[PET-MAD-S 1.6 (machine-learned potential)] WIrO6 (P4/mmm): bulk modulus B = 224 GPa
[rigid-ion Morse (force field)] calcium zinc oxide CaZn3O4 (Amm2): bulk modulus B = 116 GPa
[DFT (LDA)] antifluorite Li2S (Fm-3m): bulk modulus B = 44 GPa; vs expt.: bulk modulus = 41 GPa
[MACE-MPA-0 (machine-learned potential)] CCrHfN (R3m): bulk modulus B = 236 GPa